Computed values

GaNaO<sub>6</sub>Si<sub>2</sub> (P4<sub>3</sub>2<sub>1</sub>2, tetragonal) by hybrid DFT (HSE06) => calculated band gap 6.19 eV
Ti3Sn7O20 (Cmmm) by hybrid DFT (HSE06) => calculated band gap 3.70 eV
La2Pd2S (P-3m1) by hybrid DFT (HSE06) => calculated band gap 0.00 eV
Cs<sub>6</sub>KBi<sub>3</sub>F<sub>20</sub> (cesium potassium bismuth fluoride) (Fmm2, orthorhombic) by hybrid DFT (HSE06) => calculated band gap 1.95 eV
GaV(P2O7)2 (P-1) by hybrid DFT (HSE06) => calculated band gap 2.53 eV
S<sub>16</sub>Se<sub>13</sub>Ti<sub>2</sub>W<sub>8</sub> (P-1, triclinic) by hybrid DFT (HSE06) => calculated band gap 1.09 eV
intermetallic MnSn (Pnma, orthorhombic) by DFT (r2SCAN) => calculated band gap 0.00 eV
Li<sub>5</sub>NaNb<sub>2</sub>O<sub>24</sub>Si<sub>8</sub> (P1, triclinic) by hybrid DFT (HSE06) => calculated band gap 5.88 eV
La<sub>4</sub>Hf<sub>3</sub>O<sub>12</sub> (lanthanum hafnium oxide) (P-1, triclinic) by hybrid DFT (HSE06) => calculated band gap 5.66 eV
CsSe<sub>5</sub>Ta<sub>20</sub>Te<sub>3</sub> (Cm, monoclinic) by r2SCAN+rVV10 => calculated band gap 0.00 eV
Li<sub>2</sub>Sn<sub>3</sub>O<sub>7</sub> (lithium tin oxide) (Pnma, orthorhombic) by hybrid DFT (HSE06) => calculated band gap 3.79 eV
Ba<sub>4</sub>HfS<sub>23</sub>SbSc<sub>7</sub>Zr<sub>4</sub> (P1, triclinic) by r2SCAN+rVV10 => calculated band gap 0.94 eV
AlSbTeZn (Pca2<sub>1</sub>, orthorhombic) by r2SCAN+rVV10 => calculated band gap 1.68 eV
Na4Ga3Ge3O12(OH) (Cc) by hybrid DFT (HSE06) => calculated band gap 4.89 eV
BiCuOTe (bismuth copper oxytelluride) (P4/nmm, tetragonal) by hybrid DFT (HSE06) => calculated band gap 0.53 eV; vs experiment: band gap = 0.4 eV (optical measurement)
Pb3TaF11 (Fmmm) by hybrid DFT (HSE06) => calculated band gap 5.45 eV